[EAM (force field)] Fe2PtNi5 in Pmm2, +2% uniaxial strain along [001]: volume = 11.3 Å³ per atom
[MACE-MPA-0 (machine-learned potential)] HfWMo2N4 in P3m1, no. 156: energy of formation = -0.54 eV per atom
[PBE] SnSi2O6 in C2, -2.4% biaxial strain in the (001) plane: energy relative to the unstrained cell = 3.743 meV/atom, mean in-plane stress, positive in tension = -1.544 GPa
[r2SCAN] Cu3In3N2Bi2 in P4mm: density of states within about 0.2 eV of the Fermi level = 0.404 states/eV per atom
[GFN1-xTB (tight binding)] Mo3ReS8 in P-6m2, no. 187 (remark: doubtful: it relaxed to a cell whose proportions differ from the given one's by over 8%): volume = 17.8 Å³ per atom
[PBE] TaWCB in P-6m2: volume = 13.2 Å³ per atom
[PBE] TaMoN2Br2 in P-6m2, no. 187, at the lattice parameters of TaMoN2I2: calculated band gap = 0.00 eV
[GW (G0W0 from PBE)] Ruddlesden-Popper Sr2TiO4: calculated band gap = 3.76 eV [experimental value: band gap 3.52 eV (powder, 295 K, diffuse reflectance)]